DFT results

PBE0 predicts that Ti3Se2O4 [C2] (-3% biaxial strain in the (001) plane) has a computed band gap Eg of 3.07 eV.

HSE06 hybrid DFT gives MgGeN2 [R3m] a computed band gap Eg of 1.44 eV. When MgGeN2 (Pna21) is measured, the band gap is 4.28 eV (film, optical transmittance).

r2SCAN meta-GGA predicts that BaTe3Ti [P63/mmc] ((0001)-plane biaxial strain: -1%) has a computed band gap Eg of 0.00 eV.

DFT (PBE) gives GeSiO4 [P1] (P1 order with 50% unlike pairs) (remark: doubtful: the cells may differ in a second way, such as a distortion that only some of them made, so their differences needn't come from the stated change) a computed band gap Eg of 3.82 eV.

DFT (PBE) gives CMn2SW2 [Pmn21] (remark: doubtful) a computed band gap Eg of 0.00 eV.

revTPSS predicts that beta-Nb2N [P-31m] (-1.2% biaxial strain in the (0001) plane) has a computed band gap Eg of 0.00 eV. Experimentally, unstrained Nb2N (phase not stated) has a band gap of 0 eV (a metal, no gap).

revPBE predicts that Mn2Ti2VZn3 [Amm2] ((001)-plane biaxial strain: +2%) (remark: doubtful) has a computed band gap Eg of 0.00 eV.

WC predicts that AlAs2In [P3m1] has a computed band gap Eg of 0.26 eV.

PBE+D3(BJ) gives Ga2In2SSe3 [P3m1] a computed band gap Eg of 0.60 eV.

HSE06 hybrid DFT predicts that AlCu2InO4 [P-3m1] has a computed band gap Eg of 1.94 eV.

PBE0@PBE predicts that LuO4Ta [P-4m2] has a computed band gap Eg of 5.23 eV.

DFT-LDA predicts that CSi [P63/mmc] (8 GPa) has a computed band gap Eg of 0.00 eV. When CSi (α (mainly 6H), P63mc) at ambient pressure is measured, the band gap is 2.86 eV (298 K).

DFT (PBEsol) predicts that HfO6Pb2Zr [P4/mmm] has a computed band gap Eg of 2.36 eV.

r2SCAN meta-GGA predicts that RuTa2W [P4/mmm] (ε_[110] = +3%, uniaxial) has a computed band gap Eg of 0.00 eV.

DFT (PBE) gives a two-dimensional crystal of Ge3S5Se (cell parameters taken from Sn3S5Se) a computed band gap Eg of 0.60 eV.

SCAN predicts that Ge3Si2Sn3 [P3m1] has a computed band gap Eg of 0.00 eV.

HSE06@PBE gives AlBN2 [Cm] a computed band gap Eg of 3.66 eV.

HSE06 hybrid DFT predicts that PbZrO3 [Pm-3m] (on the lattice of PbTiO3) has a computed band gap Eg of 3.43 eV.

mBJ predicts that antiferrodistortive O3SrTi has a computed band gap Eg of 2.85 eV. Experimentally, it has a band gap of 3.22 eV (perovskite, single crystal, 8 K, photoluminescence).

GLLB-SC predicts that PbSSeSn [Amm2] (2 GPa) has a computed band gap Eg of 1.17 eV.

LAK predicts that MoPt2Si3 [Pmc21] (ε_[100] = +2%, uniaxial) has a computed band gap Eg of 0.00 eV.

DFT (PBEsol) predicts that Cu2O4SnZn [P-3m1] ((0001) plane strained biaxially by -1.5%, remaining dimensions unchanged) has a computed band gap Eg of 0.00 eV.

DFT (PBEsol) predicts that C3Ge5Si8 [Cm] has a computed band gap Eg of 0.00 eV.

mBJ predicts that ZrO2 [Pca21] (+1% biaxial strain in the (100) plane) has a computed band gap Eg of 4.81 eV. As measured, ZrO2 (phase not stated) has a band gap of 5.8 eV (gate oxide).